Simulation summary

At the PBEsol level, MnP-type molybdenum monoarsenide shows a density of states N(E) averaged over approximately EF ± 0.2 eV of 0.589 states/eV per atom.

According to PBEsol+SOC, rhombohedral CuInSTe (R3m, No. 160) has a theoretical energy gap of 0.0 eV.

According to r2SCAN, tetragonal La2Ni4CoSi3 (P-4m2, No. 115) ([100], [001] shear strain component = +1.8%) has an average nearest-neighbor distance ⟨dNN⟩ of 2.500 Å, a minimum first-shell distance around Co of 2.360 Å and a longest Co bond length in the first coordination shell of 2.381 Å.

According to PBEsol, rhombohedral Nb3Ru3Ga2 (R3m, No. 160) has a V/N of 15 Å³/atom.

At the mBJ level, orthorhombic Ca2Ga2O5 (Ima2, No. 46) (uniaxial strain ε = -2.4% along [010]) shows a theoretical energy gap of 4.5 eV.

At the WC level, perovskite-type SmRh3B shows a density of states N(E) averaged over approximately EF ± 0.2 eV of 2.094 states/eV per atom, a degree of spin polarisation around EF of 68.54 % and a largest atomic spin magnetic moment of 5.250 Bohr magnetons.

According to LDA, trigonal NaScSe2 (P3m1, No. 156) has an effective mass of electrons of 1.00 m0.

According to LDA, kagome iron germanide has a net spin moment of 0.6 μB/atom. In experiments on FeGe (B20, P213), the saturation moment per atom is 0.5 μB (bulk, field-saturated helimagnet).

According to HSE06+D3, TePCl (P3m1) (on the lattice of TeAsCl) has a theoretical energy gap of 1.5 eV.

According to HSE06+D3, C2H12F6N6Ti (C2/m) has a theoretical min. direct gap of 4.483 eV.

According to r2SCAN, cubic SiN2 (Pa-3, No. 205) (uniaxial strain ε = -2.4% along [001]) has an E_strain of 10.62 meV per atom and a uniaxial stress (+ tensile, − compressive) of -19.55 GPa.

At the PBEsol level, tetragonal BePbN2 (I-42d, No. 122) (using the BeGeN2 cell parameters) shows a stiffness matrix element C33 of 419.7 GPa, a stiffness matrix element C44 of 136.8 GPa, an isotropic Poisson ratio (VRH) of 0.398, a vL (polycrystal) of 6.503 km s⁻¹, an isotropic aggregate VS of 2.672 km s⁻¹ and a Debye temperature derived from elastic moduli of 429.8 K.

At the PBEsol level, tetragonal MoMnAs (P4/nmm, No. 129) (uniaxial strain ε = -3% along [100]) shows a unit-cell parameter c of 6.358 Å, a ρ_calc of 8.355 g cm⁻³, an average nearest-neighbor distance ⟨dNN⟩ of 2.509 Å, a minimum first-shell distance around Mn of 2.449 Å, a longest Mn bond length in the first coordination shell of 2.805 Å and a ⟨ε⊥⟩ of 1.331 %.

According to PET-OMat-S (machine-learned potential), Fe6InSb (P4/mmm) has an E_f of 0.1 eV per atom.

At the r2SCAN level, orthorhombic Ta4IrCu3 (Pmmm, No. 47) (uniaxial strain ε = +0.75% along [010]) shows a density of states N(E) averaged over approximately EF ± 0.2 eV of 0.731 states/eV per atom, an E_strain of 0.172 meV per atom and a uniaxial stress (+ tensile, − compressive) of 0.673 GPa.

At the LDA level, Ba2CoB2O6 (R-3m) (+3.6% biaxial strain in the (0001) plane, other dimensions held) shows a net spin moment of 0.3 μB/atom.

At the r²SCANh level, Ruddlesden-Popper strontium orthotitanate ((001)-plane biaxial strain: +1%) shows a theoretical min. direct gap of 3.360 eV.

At the r2SCAN level, monoclinic RuInO4 (P21/c, No. 14) shows an a-axis lattice constant of 5.685 Å, a b of 4.758 Å, a unit-cell parameter c of 5.603 Å, a ρ_calc of 6.551 g cm⁻³, an average nearest-neighbor distance ⟨dNN⟩ of 1.964 Å and a cell angle beta (conventional cell) of 110.6 °.

According to PBEsol, Hf5C4O (R-3m) (on the lattice of Ti5C4O) has a B0 of 521 GPa.

At the LDA level, CoNiAl3 (Imm2) (+1% biaxial strain in the (100) plane, other dimensions held) shows a density of states N(E) averaged over approximately EF ± 0.2 eV of 0.637 states/eV per atom.

According to BLYP, Hf3Rh (Pm-3n) has an E_f of -0.3 eV per atom.

At the PBEsol level, tetragonal EuLiTeF (P4/nmm, No. 129) shows a V/N of 21 Å³/atom.

At the r²SCAN+rVV10 level, tetragonal CoNiCuAl (P4mm, No. 99) shows a net spin moment of 0.5 μB/atom.

At the r2SCAN level, hexagonal VCu3 (P63/mmc, No. 194) shows a V/N of 12 Å³/atom.

At the MS2 level, tetragonal Pd10InHgSe2 (I4/mmm, No. 139) ((001)-plane biaxial strain: +2%) shows a density of states N(E) averaged over approximately EF ± 0.4 eV of 0.372 states/eV per atom.

At the PET-OMAD-S (machine-learned potential) level, rhombohedral Ag3CuSe2 (R32, No. 155) ((11-20)-plane biaxial strain: -0.5%) shows an E_strain of 0.285 meV per atom and a ⟨σ∥⟩ (tension positive) of -0.473 GPa.

According to PBEsol, tetragonal Fe6Co2PdNi (P4mm, No. 99) has a ρ_calc of 8.913 g cm⁻³, an average nearest-neighbor distance ⟨dNN⟩ of 2.447 Å, an a-axis lattice constant of 2.748 Å, a unit-cell parameter c of 15.25 Å and a mean Pd-site bond distance (CN = 12) of 2.680 Å.

According to PBEsol, fct CoPt (parallel spin configuration) has a net spin moment of 1.1 μB/atom. Experiment gives CoPt (P4/mmm) a net moment of 1.2 μB/atom.

At the r2SCAN level, tetragonal CrO (chromium(II) oxide) (P42/mmc, No. 131) ((001)-plane biaxial strain: -2.4%) shows a theoretical energy gap of 1.5 eV.

According to PBEsol, monoclinic ordered Rb2Na0.5Li0.5BP2 (Cm, No. 8) (using the K4NaLiB2P4 cell parameters) has a strong optical absorption onset E_onset at 10 μm⁻¹ of 2.204 eV, a R(589 nm) of 29.91 %, an index of refraction n for 589 nm light of 3.400, an extinction coefficient κ (λ = 589 nm) of 0.209, an index of refraction n for 193 nm light of 1.704 and an extinction coefficient κ (λ = 193 nm) of 1.479.

According to DSH, Ag3InP2O8 (C2/m) (+1.5% biaxial strain in the (001) plane) has a theoretical energy gap of 4.3 eV.

According to PBEsol, tetragonal Fe2AlSi (P4/mmm, No. 123) has a V/N of 11 Å³/atom.